Computed values

HSE12s gives CsZnAs (010) (C2/m) (film thickness 8.3 Å) a calculated band-gap energy of 1.40 eV.

hybrid DFT (HSE06) predicts that the (110) surface of RuZn4 (I4/m) (4.4 Å film) has a calculated band-gap energy of 0.00 eV.

sX-LDA predicts that B<sub>2</sub>PSb (R3m) has a calculated band-gap energy of 0.55 eV.

hybrid DFT (HSE06) predicts that Y<sub>3</sub>Ag<sub>3</sub>Si<sub>2</sub>Ge (P-62m) has a calculated band-gap energy of 0.00 eV.

In experiments on bulk MgWO4 (wolframite, monoclinic, P2/c), the band gap is 4.06 eV. PBE0@PBE predicts that the (001) surface of wolframite-type MgWO4 (P2/c) (9.9 Å film) has a calculated band-gap energy of 5.74 eV.

HISS predicts that Ni<sub>2</sub>Cu<sub>3</sub>Al<sub>4</sub>In (Cm) has a calculated band-gap energy of 0.00 eV.

As measured, ZrNCl (R-3m) has a band gap of 3.0 eV. evGW0@PBEsol gives α-ZrNCl (Pmmn) a calculated band-gap energy of 3.13 eV.

hybrid DFT (HSE06) predicts that Sc<sub>2</sub>RuBi (110) (P4/mmm) (film thickness 4.6 Å) has a calculated band-gap energy of 0.00 eV.

hybrid DFT (HSE06) predicts that Fe<sub>2</sub>NiGa (100) (I4/mmm) (film thickness 5.2 Å) has a calculated band-gap energy of 0.00 eV.

hybrid DFT (HSE06) predicts that MnPtS2O8 (C2/m) has a calculated band-gap energy of 3.06 eV.

hybrid DFT (HSE06) gives the (010) surface of MgY3Ir3Zn2 (Amm2) (6.1 Å film) a calculated band-gap energy of 0.00 eV.

r2SCAN+rVV10 predicts that an ultrathin sheet of WReO<sub>6</sub> (Amm2) (layer count 2) has a calculated band-gap energy of 0.00 eV.